HSE06 gives AlNbO4 [No. 13] a calculated least direct gap of 4.90 eV. r2SCAN predicts that Au3ScBr6 [P312] (remark: without LO-TO splitting) has a top optical phonon of 229 cm⁻¹. r2SCAN gives Hf2MgMnN4 [No. 119] a density of 9.13 g/cm³, a cohesive energy of 6.11 eV/atom and a states at Fermi level of 0.102 per eV per atom. at 1550 nm, r²SCAN carried to HSE06's gap by Miller's rule predicts that Bi2O6TiZn [No. 146] (wavelength: 1550) has a largest phase-matched effective d at 1550 nm of 4.88 pm/V, a phase-matched d²/n³ at 1550 nm of 1.77 pm²/V², a powder's d at 1550 nm of 7.06 pm/V and a d for like polarisations at 1550 nm in the best direction of 9.04 pm/V. PBE gives Au2CuSe4Ta [No. 111] a calculated band gap of 0.5 eV. r²SCAN+rVV10 predicts that Br2Pb2S [No. 164] (remark: without LO-TO splitting) has a top optical phonon of 218 cm⁻¹. r2SCAN predicts that P2Se6Zn2 [No. 148] has a density-of-states mass of the electrons of 0.25 mₑ, an electron mass in the lightest direction of 0.15 mₑ, an electron mass in the heaviest direction of 0.75 mₑ, an electrons' distance to the next band at their edge of 0.75 eV, a density-of-states mass of the holes of 3.39 mₑ and a hole mass in the lightest direction of 0.50 mₑ. G0W0 from r²SCAN gives F6MgPd [No. 148] a calculated excess of the least direct gap over the band gap by G0W0, before the exciton of 0.00 eV. PBEsol, from the optical spectrum gives ScI2 [P-3m1] (wavelength: 633, thickness: 10) a plasma energy of the free electrons of 3.22 eV. r2SCAN gives GeLiNiZn [No. 216] an energy of formation of -0.3 eV per atom. r²SCAN with the coupling to phonons gives PbPt4Sb7 [No. 146] a Sommerfeld coefficient γ in r2SCAN of 11.68 mJ/(mol K²). HSE06 gives defect chalcopyrite Ga2Se4Zn [No. 82] a calculated least direct gap of 2.52 eV. In the lab, it shows a band gap of 2.47 eV (powder, 295 K, diffuse reflectance). r2SCAN gives Be2MnTi2 [No. 43] a largest atomic moment of 2.86 μB, a magnetisation of 0.20 T, a size of the spin polarisation at Fermi level of 28 % and a lead of parallel spins over the best other order of 4.4 meV per magnetic atom. PBEsol predicts that Cu2RbSi [No. 166] has a volume of 22 Å³ per atom. PBEsol predicts that H5Li2Ni [No. 44] has a density of 1.92 g/cm³ and a states at Fermi level of 0.07 per eV per atom. HSE06 predicts that Cr2NiS2Se2 [No. 12] has an energy of formation of -0.9 eV per atom. HSE06 gives monoclinic BaBiO3 [C2/m] a calculated least direct gap of 1.78 eV. r2SCAN predicts that CuO2Pt [No. 47] has a density of 10.14 g/cm³, an energy above competing phases of 60 meV/atom, a cohesive energy of 4.42 eV/atom and a states at Fermi level of 0.35 per eV per atom. PBEsol predicts that ScZr2Ga2 [P4/mbm] has a density of 6.27 g/cm³ and a states at Fermi level of 1.07 per eV per atom. r²SCAN+rVV10 gives H6K2PbRu [No. 225] a density of 5.02 g/cm³, an energy above competing phases of 146 meV/atom and a cohesive energy of 2.67 eV/atom. phonons alone in r²SCAN, at 300 K predicts that ScMgSn [I4/mmm] has a mean free path of electrons at 300 K in r2SCAN of 13.5 nm. r2SCAN predicts that NbNi2P16Ti [No. 149] has a volume of 15 Å³ per atom. at 0 K, r²SCAN+rVV10 predicts that LaLiSe4Sn [No. 40] has a largest clamped Pockels coefficient r of 7.12 pm/V, a largest clamped n³r of 131.0 pm/V and a clamped n³r over the permittivity along the field in the best direction of 8.42 pm/V. PBEsol predicts that BHf2Te MAX phase has a logarithmic mean energy of the phonons that couple of 20.4 meV, a London penetration depth without defects of 56 nm, a coherence length without defects of 571 nm and a product of λ and the phonons' mean square energy of 531 meV².